Simulation summary

When RbLaSiC4N8 (#82) is calculated with r2SCAN+rVV10, the theoretical widest gap near the Fermi level is 4.750 eV and the theoretical gap between filled and empty levels is 4.750 eV.
We ran DSH on Ge incorporated on the Si sublattice in pyrite-type SiN2 (1/8 substitution) and found that its theoretical widest gap near the Fermi level is 6.502 eV and its theoretical gap between filled and empty levels is 6.502 eV.
When WO3 (#185) is calculated with HSE06, the theoretical widest gap near the Fermi level is 3.228 eV and the theoretical gap between filled and empty levels is 3.228 eV. In the lab, WO3 (monoclinic) shows a band gap of 2.6 eV (approximate value).
We ran HSE06 on CdHg4S2Se3 (#44) and found that its theoretical widest gap near the Fermi level is 0.305 eV and its theoretical gap between filled and empty levels is 0.305 eV.
When K4H3F (#139) is calculated with mBJ, the theoretical widest gap near the Fermi level is 6.724 eV and the theoretical gap between filled and empty levels is 6.724 eV.
We ran HSE06+D3(BJ) on InSb5Te9 (#1) and found that its theoretical widest gap near the Fermi level is 0.295 eV and its theoretical gap between filled and empty levels is 0.295 eV.
We ran PBE0-1/3 on a neutral Be-on-Zn antisite in MgBeZnTe3 (P3m1) (24-atom cell) and found that its theoretical widest gap near the Fermi level is 3.999 eV and its theoretical gap between filled and empty levels is 3.999 eV.
When Sr2LuNbO6 (#14) is calculated with MS0, the theoretical widest gap near the Fermi level is 3.612 eV and the theoretical gap between filled and empty levels is 3.612 eV.
We ran HSE06 on delafossite AgInO2 and found that its theoretical widest gap near the Fermi level is 1.657 eV and its theoretical gap between filled and empty levels is 1.657 eV. Experimentally, it has a band gap of 2.05 eV (3-layer polytype, powder, diffuse reflectance).
When In incorporated on the Hf sublattice in cotunnite HfO2 (#62) (1/8 substitution) is calculated with HSE06 (remark: doubtful: a hybrid seldom loses a moment, so this one has probably kept a false state from its start), the theoretical widest gap near the Fermi level is 4.916 eV, the theoretical gap between filled and empty levels is 0.000 eV, the net spin moment of the cell is 0.000 μB and the largest spin moment on one atom is 0.000 μB. Experiment gives undoped HfO2 (phase not stated) a band gap of 5.5 eV (approximate).
We ran HISS on Sn3O4 (P21/c) and found that its theoretical widest gap near the Fermi level is 2.743 eV and its theoretical gap between filled and empty levels is 2.743 eV. When Sn3O4 (P21/c) is measured, the band gap is 2.46 eV (powder, nanostructure, UV-vis diffuse reflectance).
We ran r2SCANh on a neutral O vacancy (next to 1 Ca, 1 Mg and 2 Sc) in CaMgSc4O8 (#160) (28 atoms/cell) and found that its theoretical widest gap near the Fermi level is 3.203 eV and its theoretical gap between filled and empty levels is 1.704 eV.